DFT results

Calculations on hexagonal GaAgTi<sub>6</sub> (P-6m2) with PET-OMat-S (machine-learned potential) yield a volume of 16.8 Å³ per atom.

Calculations on orthorhombic HgZnLaMg<sub>2</sub> (Cmcm) with HSE06 yield a volume of 24.5 Å³ per atom.

Calculations on monoclinic AlAgCsF<sub>6</sub> (C2) with r²SCAN yield a volume of 18.5 Å³ per atom. As measured, AlAgCsF6 (Pnma) has a volume of 15.37 Å³/atom (diffraction).

With PET-OMAD-S (machine-learned potential), we obtain for In2Ga3P2Bi3 (R3m) a volume of 28.9 Å³ per atom.

Calculations on SrMg2Sn2 (I4/mmm) with LAK yield a volume of 29.0 Å³ per atom.

Calculations on cubic Cu<sub>3</sub>As (tricopper arsenide) (Pm-3m) with PET-OMAD-S (machine-learned potential) yield a volume of 22.9 Å³ per atom. Experiment gives Cu3As (P-3c1) a volume of 13.48 Å³/atom (diffraction).

Calculations on BeCu2GeSeS3 (Cm) with SOGGA yield a volume of 17.4 Å³ per atom.

Calculations on tetragonal Ga<sub>2</sub>InPSb<sub>2</sub> (I-4m2) with PET-OMat-S (machine-learned potential) yield a volume of 28.8 Å³ per atom.

With GGA-PBEsol, we obtain for tetragonal CuAu<sub>3</sub> (I4/mmm) ((100) in-plane biaxial strain of -2.4%) a volume of 15.6 Å³ per atom. As measured, unstrained CuAu3 (Pm-3m) has a volume of 17.07 Å³/atom (diffraction).

With HSEsol, we obtain for orthorhombic Zn<sub>2</sub>Cd<sub>2</sub>MgS<sub>5</sub> (Imm2) ((001) in-plane biaxial strain of +1%) a volume of 22.1 Å³ per atom.

Calculations on trigonal Al<sub>2</sub>Cu<sub>3</sub>Ag (P3m1) with SCAN yield a volume of 13.6 Å³ per atom.

With PET-OMAD-S (machine-learned potential), we obtain for monoclinic RhSi (rhodium silicide) (P2<sub>1</sub>/c) a volume of 13.0 Å³ per atom. In the lab, it shows a volume of 13.04 Å³/atom (diffraction).

Calculations on hexagonal PbTe (lead telluride) (P6<sub>3</sub>/mmc) with MS0 yield a volume of 34.4 Å³ per atom. Experiment gives PbTe (Fm-3m) a volume of 33.60 Å³/atom (diffraction).

With PET-OMAD-S (machine-learned potential), we obtain for hexagonal Al<sub>4</sub>SiC<sub>4</sub> (P6<sub>3</sub>mc) ((0001) in-plane biaxial strain of +1.5%) a volume of 11.5 Å³ per atom. In the lab, unstrained Al4SiC4 (P63mc) shows a volume of 11.20 Å³/atom (298 K, diffraction).

Calculations on tetragonal KLiSO<sub>4</sub> (I-4) with r²SCAN yield a volume of 15.8 Å³ per atom. In experiments on KLiSO4 (P63), the volume is 14.12 Å³/atom (diffraction).

Calculations on La2O2ClI (P4mm) with HISS+SOC yield a volume of 23.1 Å³ per atom.